| Compound | Symmetry | System | Functional | Calculated band gap [eV] | experimental value |
|---|---|---|---|---|---|
| antifluorite Mg2Sn | Fm-3m | - | PBEsol+SOC | 0.00 | band gap = 0.21 eV (antifluorite, 298 K) |
| Ru2SrCaO6 | Fm-3m | - | vdW-DF-cx | 0.00 | - |
| MgGePBi | R3m | - | DFT-r2SCAN | 0.00 | - |
| WHfO5 | Pmn21 | +2% biaxial strain parallel to (010) | HSE06@PBE | 2.41 | - |
| NbTl3S2Se2 | Fmm2 | -3.6% biaxial strain parallel to (001) | DFT-PBEsol | 1.21 | - |
| FeCs3F6 | Fm-3m | - | DFT-PBE | 1.60 | - |
| Hf2PbCaO6 | Amm2 | - | DFT-PBEsol | 3.19 | - |
| B1 CaO | - | +3% biaxial strain parallel to (001), zero out-of-plane strain | DFT-HSE06 | 5.23 | unstrained CaO (Fm-3m): optical gap = 6.9 eV (at an unstated temperature) |
| Na2O | Fm-3m | +2.4% biaxial strain parallel to (110) | GW (G₀W₀@LDA) | 3.79 | - |
| WNiO4 | P2/c | -2% biaxial strain parallel to (100) | DFT-PBE | 0.63 | unstrained WNiO4 (wolframite, P2/c): band gap = 2.97 eV |
| GaIn3Se3S | - | nanosheet | DFT-HSE06 | 2.29 | - |
| Ga2InP3 | P3m1 | - | r²SCAN0 | 2.86 | - |
| Al2GaInN4 | P-42m | - | PW91 | 1.79 | - |
| GeS2 | P42/nmc | - | GW (G₀W₀@PBE) | 2.17 | GeS2 (amorphous, glass): optical gap = 3.2 eV (approximate) |
| rutile (TiO2) | - | -1.5% biaxial strain parallel to (001) | DFT-PBEsol | 1.81 | unstrained TiO2 (rutile, P42/mnm): band gap = 3.0 eV (bulk) |
| ZrTi2FeNi2 | P21/m | -1% biaxial strain in the (001) plane | DFT-PBEsol | 0.00 | - |
| TiPbO2S | P4/mmm | - | DFT-HSE06 | 0.73 | - |
| cubic SrTiO3 | Pm-3m | +0.75% biaxial strain in the (111) plane | GW (G₀W₀@PBE) | 3.23 | unstrained SrTiO3 (Pm-3m): band gap = 3.2 eV (bulk) |
| PbSiGe2 | R3m | uniaxially strained by +0.8% along [0001] | WC | 0.00 | - |
| ScBN2 | Pna21 | at 5 GPa | PBE0 | 3.85 | - |
| cubic perovskite MgKF3 | - | - | GW (G₀W₀@LDA) | 11.29 | - |
| Bi2Sb2Se3Te3 | Pm | -1.5% biaxial strain parallel to (001), zero out-of-plane strain | DFT-HSE06 | 0.41 | - |
| CuPd3 | Cmmm | -1.6% biaxial strain parallel to (001) | PW91 | 0.00 | - |
| Na3InF6 | Fm-3m | - | GW (G₀W₀@PBEsol) | 8.70 | - |